Simulation summary

Task: estimate the r2SCAN meta-GGA result for orthorhombic CoRbSiO$_{4}$ [No. 62].
Answer: net spin moment 0.00 μB/atom

Q: What does WC give for a two-dimensional crystal of InSbSeTe$_{2}$ (remark: doubtful)?
A: The E$_{vac}$ − E$_{VBM}$ is 5.34 eV.

Q: What does MACE-MPA-0 (machine-learned potential) give for tetragonal cerium(III) oxychloride [No. 129]?
A: The wavenumber of the lowest-lying optical phonon at the Brillouin zone centre (negative if imaginary) is 102.1 cm-1.

Task: estimate the DFT (PBEsol) result for trigonal scandium aluminum gallium antimonide Sc$_{2}$AlGaSb$_{4}$ [No. 156].
Answer: formation energy -0.18 eV atom⁻¹

Q: What does r2SCAN meta-GGA give for orthorhombic nickel(II) chromate [No. 63]?
A: The maximum first-shell bond length around nickel is 2.033 Å.

Task: estimate the GFN1-xTB (tight binding) result for monoclinic indium gallium phosphide InGa$_{5}$P$_{6}$ [No. 8].
Answer: volume 22.9 Å³/atom

Q: What does SevenNet-l3i5 (machine-learned potential) give for hexagonal intermetallic TiMn$_{2}$ [No. 194]?
A: The volume is 12.7 Å³/atom.
Experimentally, it has a volume of 13.38 Å³/atom (diffraction).

Task: estimate the MS2 result for cubic intermetallic RhCo [No. 221].
Answer: calculated VBM–CBM gap 0.00 eV

Q: What does DFT (PBEsol) give for rhombohedral BaB$_{2}$ZrO$_{6}$ [No. 148] (-1% equibiaxial strain in (0001))?
A: The length of lattice vector a is 5.120 Å, the c lattice constant is 17.15 Å, the density is 4.429 g/cm³, the average nearest-neighbor distance is 1.582 Å, the shortest bond length from Zr to its first coordination sphere is 2.076 Å and the maximum first-shell bond length around zirconium is 2.076 Å.

Q: What does PBE+U give for Bi2Mn2O7 [C2/m]?
A: The length of lattice vector a is 6.864 Å, the lattice parameter b is 9.495 Å, the c lattice constant is 5.601 Å and the interaxial angle β in the conventional cell is 99.20 °.

Task: estimate the DFT (PBE) result for tetragonal potassium indium titanium oxide KInTi$_{2}$O$_{6}$ [No. 121] (P = 4 GPa).
Answer: m$_{e}$* 0.47 mₑ

Task: estimate the PW91 result for tetragonal intermetallic LiLaBi$_{2}$ [No. 129] (uniaxial [110] strain of -0.75%) (remark: doubtful).
Answer: mean density of states in a window of roughly ±0.2 eV centred on E$_{F}$ 0.237 states/eV per atom

Q: What does PBE+D3(BJ) give for monoclinic MoW$_{3}$Se$_{5}$Te$_{3}$ [No. 6] ([010]–[001] shear strain: +3.6%)?
A: The energy difference ΔE with respect to the unstrained lattice is 2.158 meV per atom and the shearing stress (τ) is 0.874 GPa.

Q: What does rev-vdW-DF2 give for trigonal tin zirconium molybdenum selenide SnZrMoSe$_{6}$ [No. 156]?
A: The mean density of states in a window of roughly ±0.2 eV centred on E$_{F}$ is 0.272 states/eV per atom.

Task: estimate the DFT (PBEsol) result for In2Al3NP4 [R3m].
Answer: length of lattice vector a 3.838 Å, c lattice constant 47.48 Å, density 3.689 g/cm³, average nearest-neighbor distance 2.280 Å, shortest bond length from Al to its first coordination sphere 1.883 Å and maximum first-shell bond length around aluminum 2.361 Å

Task: estimate the DFT (PBE) result for orthorhombic cobalt nickel carbide (CoNiC₂) [#38].
Answer: volume 8.1 Å³/atom

Q: What does PBE+D3(BJ) give for cinnabar (HgS) [P3221] (-0.75% biaxial strain in the (10-10) plane)?
A: The energy difference ΔE with respect to the unstrained lattice is 0.444 meV per atom and the avg. in-plane stress (+ = tension) is -0.365 GPa.

Task: estimate the r2SCAN meta-GGA result for YSc2N3 [P-3m1] (-1% uniaxial strain along [0001]) (remark: without LO-TO splitting).
Answer: highest-frequency Γ mode without LO–TO splitting 638 cm-1

Q: What does DFT (PBEsol) give for orthorhombic tin tungsten oxide SnWO$_{5}$ [No. 26] (uniaxial [001] strain of +1%)?
A: The m$_{e}$* is 1.27 mₑ.

Task: estimate the DFT-LDA result for orthorhombic HCrO$_{2}$ [No. 63].
Answer: volume 8.1 Å³/atom
Measurements on HCrO2 (Pmn21) find a volume of 7.70 Å³/atom (diffraction).

Task: estimate the rev-vdW-DF2 result for tetragonal ferrous selenide [No. 129] (remark: doubtful).
Answer: wavenumber of the lowest-lying optical phonon at the Brillouin zone centre (negative if imaginary) 142.3 cm-1

Task: estimate the revPBE+D3 result for rhombohedral Bi$_{2}$Sb$_{2}$S$_{3}$Se$_{3}$ [No. 160] (uniaxial [1-100] strain of +1.5%) (remark: doubtful: the gap is so narrow that the bands may be inverted).
Answer: hole effective mass m$_{h}$* harmonically averaged over directions 0.235 mₑ

Q: What does optB86b-vdW give for hexagonal intermetallic Na$_{2}$PbSn [No. 194] (remark: doubtful)?
A: The mean density of states in a window of roughly ±0.2 eV centred on E$_{F}$ is 0.377 states/eV per atom.

Q: What does DFT-LDA give for monoclinic cadmium hafnate [No. 8]?
A: The m$_{e}$* is 0.33 mₑ.